According to DFT-PBE, the (1 1 0) surface of Heusler Ni2MnSn in Fm-3m (film thickness 6.4 Å) has a γ_surf of 1.2 J/m2. According to PET-OMat-S (machine-learned potential), FeNiB2 in Pmn21 (remark: doubtful: it relaxed to a cell whose proportions differ from the given one's by over 8%) has a cell volume per atom of 8 A^3/atom. According to HSEsol, orthorhombic InBr in Cmcm has a computed maximum gap around the Fermi energy of 1.801 eV and a computed energy of the lowest unoccupied state relative to the highest occupied state of 1.801 eV. When InBr (Cmcm) is measured, the band gap is 2.13 eV (an indirect exciton gap, at 2 K, by wavelength-modulated absorption, on a single crystal). According to HSE06@PBE, a sheet of GaTeCl has a computed maximum gap around the Fermi energy of 3.144 eV and a computed energy of the lowest unoccupied state relative to the highest occupied state of 3.144 eV. At the DFT-PBE level, Sn2Ge3SeTe4 in Cm shows a lowest optical phonon frequency at Γ (imaginary shown as negative) of 35.80 cm^-1. According to PW91, tetragonal Pb2HfZrO6 in P4mm (remark: doubtful: it includes the strain energy of another functional's geometry) has an E_mix (ref. PbHfO3 and PbZrO3, both P4mm) of 0.246 meV per atom. According to HSE06@PBE, a sheet of PtZnO2 in P4/nmm (3 layers) has an E_vac − E_CBM of 4.6 eV. At the DFT-PBEsol level, BiSbP2O8 in Pm shows a ρ_calc of 5.361 g/cm3, a mean distance to the closest neighbouring atom of 1.641 Å, a unit-cell parameter a of 4.720 Å, a cell length b of 6.997 Å, a cell length c of 4.921 Å and a cell angle beta (conventional cell) of 97.19 deg. According to DFT-PBEsol, trigonal Si2CGe in P3m1 has an average DOS within approximately ±0.2 eV of the Fermi level of 0.168 states/eV per atom. At the DFT-PBE level, a sheet of TaVMoO8 shows a conduction-band effective mass of 1.19 mₑ. At the DFT (r2SCAN) level, the (1 1 0) surface of tetragonal Fe3Co2Al in P4/mmm (film thickness 3.9 Å) shows a WF of 4.7 eV. According to WC, the (110) surface of NbP in I41md (10.6 Å film) has a WF of 3.9 eV. At the DFT-PBEsol level, a neutral Se-on-S antisite in rhombohedral Mn2SSe in R-3m (periodic cell with 28 atoms) shows an average outward breathing displacement of the defect's nearest neighbours of 0.108 Å and a maximum atomic displacement in the host lattice of 0.113 Å. At the DFT (LDA) level, a 2D sheet of tetragonal SrSbSe2F in P4/nmm (2-layer) shows a WF of 5.1 eV. According to SCAN, a sheet of BiGaCS in R3m (2 layers) (remark: doubtful) has an E_vac − E_CBM of 5.9 eV. According to PBE+D3(BJ), a neutral Pt vacancy (site 2 of 3) in Pt3SSe5 in P3m1 (36-atom cell, from the pure elements) has an E_form of 2.7 eV. According to DFT-PBE, cubic CsRbScTlCl6 in F-43m (remark: doubtful: it includes the strain energy of another functional's geometry) has a formation energy per atom of -1.9 eV/atom. According to PBE+D3(BJ), a neutral As-on-Se antisite (site 1 of 2) in a sheet of As2Se3 (periodic cell with 30 atoms) has a total magnetization of the cell of 1 μB and a highest spin moment of any atom of 0.210 μB. At the HSE03 level, diamond-cubic Ge in Fd-3m (remark: doubtful: the result may owe much to the strain of another method's geometry) shows a computed min. direct gap of 0.174 eV. According to SevenNet-0 (machine-learned potential), cubic Nb6AlIn in Pm-3 has a Debye temperature ΘD from the average sound velocity of 315.2 K. At the DFT-PBE level, HfZr3O8 in I-42m shows a computed energy band gap of 4.1 eV. At the DFT-PBEsol level, the (1 0 1) surface of t-HfO2 (film thickness 11.9 Å) shows a valence band maximum below the vacuum level of 6.8 eV. According to DFT-PBE, Ta in Im-3m has an average DOS within approximately ±0.4 eV of the Fermi level of 1.316 states/eV per atom. According to PET-OMAD-S (machine-learned potential), monoclinic HfZrSn2Se8 in C2/m has a GH of 20.47 GPa, a Young's modulus E in the Hill approximation of 51.46 GPa, a highest Γ-point phonon frequency of the simulation cell of 230.8 cm^-1 and an E_mix (ref. ZrSnSe4 and HfSnSe4, both Imma) of 0.160 meV per atom. According to DFT (r2SCAN), the (10-10) surface of rhombohedral PtAu in R-3m (film thickness 4.1 Å) has an average DOS within approximately ±0.2 eV of the Fermi level of 0.926 states/eV per atom. According to DFT-PBEsol, a neutral In vacancy in alpha′-Ag3In in Pm-3m (32-atom cell, In-rich) has an E_form of 1.0 eV. According to DFT-PBEsol, SnGeSe3S in P1 has a hole effective mass (harmonic mean over directions) of 0.386 mₑ and an E_mix (ref. SnGeS4 and SnGeSe4, both I-4) of 1.758 meV per atom. According to DFT-PBE, a neutral missing Pb atom (next to 4 Ge) in trigonal Pb3Ge2Si in P3m1 (periodic cell with 24 atoms) has an average DOS within approximately ±0.4 eV of the Fermi level of 0.317 states/eV per atom. According to LAK, the (010) surface of AgPS3 in C2/m (6.7 Å film) has a valence band maximum below the vacuum level of 6.0 eV. At the rVV10 level, a neutral Ta-on-Mo antisite (site 1 of 2) in orthorhombic TaWMo2S8 in Pmm2 (periodic cell with 24 atoms) shows an average DOS within approximately ±0.4 eV of the Fermi level of 0.319 states/eV per atom. According to PET-OMat-S (machine-learned potential), a 2D sheet of hexagonal MoSeTe in P63mc (1 layer thick) (remark: doubtful: it includes the strain energy of another functional's geometry) has a formation energy per atom of -0.5 eV/atom. According to r2SCAN+rVV10, a sheet of GeTiO3 in R-3 (1 layer) has a separation of the outermost nuclei along the surface normal of 4.083 Å and a unit-cell parameter a of 4.963 Å.